compound & space group & case & measured & method & remark & result \\
\hline
Fe3Co8Pd2 & C2/m & - & - & EAM (force field) & - & K$_{0}$ 161 GPa \\
In$_{4}$Ga$_{3}$As$_{7}$ & Cm & Hg dopant on an In site (Hg$_{\mathrm{In}}$) (site 3 of 4), substituted fraction x = 1/12 & - & r2SCAN meta-GGA & - & calculated energy gap between occupied and unoccupied states 0.000 eV \\
HfZrSnSe$_{6}$ & - & 2D sheet & - & r2SCAN meta-GGA & - & IP 6.2 eV \\
Hf4ZrS10 & C2/m & - & - & r2SCAN+D3(BJ) & - & V/N 22 Å³/atom \\
NbO$_{2}$I & Pnma & 2D sheet, layer number N = 1 & - & TASK & - & calculated band gap 1.4 eV \\
K$_{4}$Ta$_{3}$NbO$_{12}$ & R-3m & Sr dopant on a K site (Sr$_{\mathrm{K}}$) (site 1 of 2), substituted fraction x = 1/8 & - & vdW-DF2 & doubtful: it includes the strain energy of another functional's geometry & energy of substitution -2.2 eV \\
VMo$_{3}$Ga$_{2}$C$_{2}$ (11-20) & P3m1 & 6.0 Å thick layer & - & r2SCAN meta-GGA & doubtful: the average over energy may be far from the value at the Fermi level itself, and can even change the other way & mean density of states in a window of roughly ±0.2 eV centred on E$_{F}$ 0.817 states/eV per atom \\
Zr2WGe2 & P4/mbm & (100) surface, 10.2 Å film & - & WC & - & mean density of states in a window of roughly ±0.2 eV centred on E$_{F}$ 0.772 states/eV per atom \\
TaNiGe & Pnma & (001) surface, 3.6 Å film & - & HSE06 hybrid DFT & - & calculated band gap 0.0 eV \\
Ag4Cu & P4/nmm & - & - & r2SCAN meta-GGA & - & ΔH$_{f}$ 0.1 eV atom⁻¹ \\
TiMo$_{2}$S$_{3}$Se$_{3}$ & Cm & 2D sheet, layer number N = 1 & - & r2SCAN+rVV10 & doubtful: it includes the strain energy of another functional's geometry & ΔH$_{f}$ -0.9 eV atom⁻¹ \\
PdCu4Zn5 & P4/mmm & - & - & r2SCAN+D3(BJ) & - & mean density of states in a window of roughly ±0.2 eV centred on E$_{F}$ 0.278 states/eV per atom \\
AgInPtO$_{4}$ & Imma & Ge dopant on an In site (Ge$_{\mathrm{In}}$), substituted fraction x = 1/4 & - & DFT (PBEsol) & - & calculated largest gap near E$_{F}$ 0.553 eV; calculated energy gap between occupied and unoccupied states 0.000 eV \\
Lu8O8H3F5 & R3m & - & - & SevenNet-l3i5 (machine-learned potential) & - & V/N 12 Å³/atom \\
SrPdF$_{6}$ & R-3 & O dopant on a F site (O$_{\mathrm{F}}$), substituted fraction x = 1/24 & - & HSE06 hybrid DFT & doubtful: it includes the strain energy of another functional's geometry & energy of substitution 3.1 eV \\
chalcopyrite CuInTe$_{2}$ & - & Ta dopant on an In site (Ta$_{\mathrm{In}}$), substituted fraction x = 1/8 & undoped CuInTe2 (I-42d): band gap = 1.06 eV & DD-PBE0 & - & calculated largest gap near E$_{F}$ 0.236 eV; calculated energy gap between occupied and unoccupied states 0.236 eV; total magnetization of the cell 2 Bohr magnetons; largest local magnetic moment (spin contribution) 1.201 Bohr magnetons \\